Task: estimate the AM05 result for chalcopyrite AgInTe₂ (uniaxial strain ∥ [110]: +2.25%).
Answer: lowest optical-branch frequency at the BZ center (negative for an imaginary mode) 32.67 cm-1

Q: What does SevenNet-l3i5+D3(BJ) (machine-learned potential) give for the silver zinc aluminum oxide AgZn₂AlO₄ (space group I4̄2m)?
A: The C44 is 32.61 GPa, the highest Γ-point phonon frequency of the simulation cell is 712.7 cm-1, the Voigt-Reuss-Hill Poisson ratio ν_VRH is 0.396, the speed of sound (longitudinal, polycrystalline) is 5.361 km/s, the transverse sound velocity vt of the polycrystalline aggregate is 2.221 km/s and the ΘD (elastic) is 323.7 K.

Task: estimate the r2SCAN result for the strontium gallium silicide Sr₂GaSi (space group C2).
Answer: density of electronic states g(E) within roughly 0.4 eV on either side of the Fermi level 0.419 states/eV per atom and highest Γ-point phonon frequency of the simulation cell 257.7 cm-1

Task: estimate the HISS result for LaIr (space group P63/mmc).
Answer: V/N 25.0 A^3/atom

Task: estimate the HSE06 result for the magnesium tin sulfide Mg₃SnS₄ (space group P4/mmm) (sheared by +3.6% between the [100] and [001] axes) (remark: without LO-TO splitting).
Answer: top zone-centre optical mode 319 cm-1

Q: What does PBE0 give for the barium cadmium fluoride Ba₂CdF₆ (space group Immm)?
A: The calculated E_gap is 7.57 eV.

Task: estimate the HSE06 result for Ca4YScSe6 (space group C2/m).
Answer: calculated E_gap 0.00 eV

In the lab, ZrS (P4/nmm) shows a volume of 19.88 Å³/atom (diffraction).
Q: What does PET-OMAD-S (machine-learned potential) give for the zirconium sulfide ZrS (space group P4/nmm)?
A: The V/N is 17.2 A^3/atom.

Task: estimate the PBEsol result for the scandium indium aluminum nitride Sc₂InAl₂N₅ (space group R3̄m) (ε_biax = -3.6% in the (0001) plane).
Answer: V/N 9.7 A^3/atom

Q: What does optB86b-vdW give for the hafnium vanadium carbide HfVC (space group Pmn2₁)?
A: The V/N is 13.4 A^3/atom.

Task: estimate the MS-PBEl result for PdNiGe (space group P4/nmm).
Answer: ΔEf -0.52 eV per atom

Q: What does LDA give for rocksalt InSe?
A: The density of electronic states g(E) within roughly 0.2 eV on either side of the Fermi level is 0.466 states/eV per atom and the mean carrier speed at the Fermi energy is 9.114 10⁵ m/s.

Task: estimate the r2SCAN+D3(BJ) result for YBiO₂I₂ (space group P4mm) (ε_biax = +3% in the (001) plane).
Answer: lowest optical-branch frequency at the BZ center (negative for an imaginary mode) 23.12 cm-1

Task: estimate the SOGGA11 result for intermetallic V₅Au (space group Cmmm).
Answer: V/N 14.6 A^3/atom

Q: What does BLYP+D3 give for ordered Cs₀.₅K₀.₅Br (space group R3̄m)?
A: The bulk elastic modulus is 14 GPa.

Task: estimate the PET-OMat-S (machine-learned potential) result for intermetallic Mg₅PdSn (space group P4/mmm).
Answer: lowest optical-branch frequency at the BZ center (negative for an imaginary mode) 90.70 cm-1